Calculated properties

Compound & Symmetry & Case & Functional & Remark & Volume [Å³ per atom] & measured \\
\hline
SiC2 & No. 164 & - & optB86b-vdW & - & 9.2 & - \\
MgCdZn4O6 & P2/m & -1.6% biaxial strain in the (001) plane & MACE-MPA-0 (machine-learned potential) & - & 10.5 & - \\
CuAl2 & No. 65 & - & DFT (LDA) & - & 13.8 & CuAl2 (I4/mcm): volume = 14.96 Å³/atom (diffraction) \\
BaCaTi2O6 & No. 123 & - & PET-OMat-S (machine-learned potential) & - & 12.4 & - \\
GaAlNAs & No. 156 & - & SevenNet-l3i5 (machine-learned potential) & - & 17.1 & - \\
ZnSiO3 & No. 8 & - & MACE-MPA-0 (machine-learned potential) & - & 10.5 & ZnSiO3 (C2/c): volume = 11.05 Å³/atom (diffraction) \\
Rb2Sn2O5 & No. 123 & +1.2% [100] uniaxial strain & DFT-PBEsol & - & 16.5 & - \\
Heusler LiAg2In & - & - & rSCAN & - & 17.8 & volume = 17.72 Å³/atom (diffraction) \\
fluorite-type PbF2 & - & - & PW91 & - & 17.8 & volume = 17.38 Å³/atom (diffraction) \\
Na3Li3Cl4I2 & P2/m & - & DFT-PBEsol & - & 22.4 & - \\
orthorhombic BaTiO3 & - & - & SevenNet-l3i5 (machine-learned potential) & - & 13.6 & volume = 12.87 Å³/atom (diffraction) \\
Sc4InAl3N8 & No. 12 & +0.5% [100] uniaxial strain & DFT-PBE & - & 10.6 & - \\
C40 NbSi2 & No. 181 & - & PET-MAD-S 1.6 (machine-learned potential) & - & 14.5 & volume = 14.60 Å³/atom (diffraction) \\
Ba2ScTaO6 & No. 123 & -1.2% equibiaxial strain in (001) & DFT-PBE & - & 14.1 & - \\
Sr2TiNbO6 & No. 87 & +1.5% equibiaxial strain in (001) & AM05 & doubtful & 12.7 & - \\
m-ZrO2 & - & +0.75% equibiaxial strain in (001) & rigid-ion Morse (force field) & - & 11.9 & unstrained ZrO2 (P21/c): volume = 11.88 Å³/atom (diffraction) \\
Hf3Co2Si3 & No. 63 & -1% equibiaxial strain in (001) & DFT-PBE & - & 15.1 & - \\
Heusler Co2MnGa & No. 225 & - & DFT-PBE & - & 11.7 & - \\
BaMn2As2 & No. 139 & - & DFT-PBEsol & - & 20.9 & - \\
LiScCr2O4 & No. 47 & - & DFT-PBE & - & 10.6 & - \\
Cs2Pb2Br3I3 & No. 47 & - & PET-OMat-S (machine-learned potential) & - & 47.9 & - \\
HfZrGe2O8 & No. 82 & external pressure of 5 GPa & PET-OMat-S (machine-learned potential) & - & 10.4 & - \\
PdSe & No. 216 & - & DFT-PBE & - & 23.2 & PdSe (P42/mbc): volume = 19.50 Å³/atom (153 K, diffraction) \\
Mg3Zn5O8 & No. 156 & P3m1 ordering, 38% unlike pairs & SevenNet-l3i5 (machine-learned potential) & - & 12.3 & - \\
SrCaCu2Sb2 & No. 164 & -1% [0001] uniaxial strain & DFT-PBE & - & 25.0 & - \\
Ta2Sb & P63/mmc & - & DFT-PBE & - & 19.3 & - \\
Hg2MgSTe2 & No. 44 & -1% [100] uniaxial strain & DFT-PBEsol & - & 30.4 & - \\
Nb3Br8 & R-3m & +2% biaxial strain in the (0001) plane & SevenNet-l3i5+D3(BJ) (machine-learned potential) & - & 26.4 & unstrained Nb3Br8 (R-3m): volume = 25.64 Å³/atom (diffraction) \\
Mg3Bi2 & Pn-3m & - & MACE-MPA-0 (machine-learned potential) & - & 32.7 & - \\
Fe3NiN & Pm-3m & -0.75% uniaxial strain along [110] & DFT-PBEsol & - & 10.4 & - \\
Ta3Nb2C5 & No. 166 & +0.5% equibiaxial strain in (0001) & DFT-PBE & - & 11.3 & - \\
LuYO3 & No. 156 & +1% equibiaxial strain in (0001) & PET-OMat-S (machine-learned potential) & - & 13.3 & - \\